DFT results

* LiLu2RuO6 in P21/c, on the lattice of LiLa2RuO6: GGA-PBEsol calculated band-gap energy 0.23 eV
* Ti₃Au in I4/mmm, lattice fixed to that of Ti₃Cu: r2SCAN meta-GGA (remark: doubtful) average band velocity magnitude at EF 2.037 10⁵ m/s
* Hf2V3Co in R-3m, -2% uniaxial strain along [11-20]: r2SCAN meta-GGA volume 15.3 A^3/atom
* InGaPSb in Pmm2, +3% uniaxial deformation along [100], cell otherwise fixed: r2SCAN meta-GGA minimum optical phonon frequency ω_min at the Γ point (imaginary modes negative) 36.64 cm^-1
* Pd₈Al in I4/mmm: PET-MAD-S 1.6 (machine-learned potential) (remark: without LO-TO splitting) highest phonon wavenumber at q = 0 (without LO–TO splitting) 229 cm^-1
* Ti₅Cr in Cmmm: HSE06 hybrid DFT calculated band-gap energy 0.00 eV
* TaWCSe₂ in P3m1: r2SCAN+D3(BJ) (remark: without LO-TO splitting) highest phonon wavenumber at q = 0 (without LO–TO splitting) 634 cm^-1
* Rb₃AlH₆ in Fm3̄m: DSH calculated band-gap energy 5.41 eV
* Cd₃Pt₄Cu in I4/mmm: HSE06 hybrid DFT heat of formation -0.39 eV/atom
* CdGaAsS in R3m, (0001) in-plane biaxial strain of -1%: r2SCAN meta-GGA volume 23.6 A^3/atom
* Hg2Mn3S2Te3 in R3m: r2SCAN meta-GGA (remark: not the ground state) density 5.735 g/cc, ⟨dNN⟩ 2.594 angstrom, unit-cell parameter a 4.361 angstrom, cell length c 53.42 angstrom, average Mn-site bond length (first coordination sphere) 2.635 angstrom
* tungsten dioxide in Fm3̄m, (001) in-plane biaxial strain of +0.5%: HSE06 hybrid DFT (remark: without LO-TO splitting) highest phonon wavenumber at q = 0 (without LO–TO splitting) 630 cm^-1
* Ga2S2Te in I41md: HSE03 calculated minimum vertical band gap 2.963 eV
* InSbO₃ in R3m, under an applied pressure of 3 GPa: AM05 calculated minimum vertical band gap 3.704 eV
* Cs₂LiScCl₆ in Fm3̄m, under an applied pressure of 1 GPa: WC calculated band-gap energy 3.76 eV
* Cs₂Rb₂AuBr₃ in Cmmm: GGA-PBEsol average high-frequency dielectric constant 2.903, direction-averaged n(0) 1.704
* CdHg3ZnS5 in R3m: Stillinger-Weber (force field) B0 75 GPa
* Na₃SeO₄H in P4̄3m: HSE06 hybrid DFT calculated band-gap energy 4.21 eV
* wurtzite CdO in P63mc: HISS volume 16.0 A^3/atom; vs expt.: CdO (Fm-3m): volume = 12.95 Å³/atom (diffraction)
* Y₃AsS₂ in P3̄m1, lattice fixed to that of Sc₃AsS₂: GGA-PBEsol product of resistivity and electron mean free path along the c direction 17.48 10⁻¹⁶ Ω m²
* CdAg₅ in F4̄3m: HSE06 hybrid DFT minimum optical phonon frequency ω_min at the Γ point (imaginary modes negative) -38.23 cm^-1
* Cu3Sn2Pb in R32: r2SCAN meta-GGA minimum optical phonon frequency ω_min at the Γ point (imaginary modes negative) 61.08 cm^-1
* beryllium telluride in P4₂/mnm: r2SCAN+D3(BJ)-ATM volume 23.4 A^3/atom
* Nb₂CoNi₃Si₄ in C222: SevenNet-0 (machine-learned potential) heat of formation -0.56 eV/atom